How well do first-principles methods describe hexagonal Laves phase NbCr2?

### Lattice constant c
| source | value | notes |
|---|---|---|
| measured | 8.07 Å | MgZn2 type (C14) |
| measured | 8.12 Å | experimental value quoted from Pearson's Handbook |
| measured | 8.11 Å | MgZn2 type |
| r2SCAN | 8.01 Å | calculated |
| PBEsol | 7.994 Å | calculated |
| PBE | 8.066 Å | calculated |

### Density
| source | value | notes |
|---|---|---|
| measured | 7.6 g/cm³ | C14 |
| PBEsol | 8.052 g/cm³ | calculated |
| r2SCAN | 7.88 g/cm³ | calculated |
| PBE | 7.798 g/cm³ | calculated |

### Lattice constant a
| source | value | notes |
|---|---|---|
| measured | 4.92 Å | MgZn2 type |
| PBEsol | 4.844 Å | calculated |
| PBE | 4.9 Å | calculated |
| r2SCAN | 4.868 Å | calculated |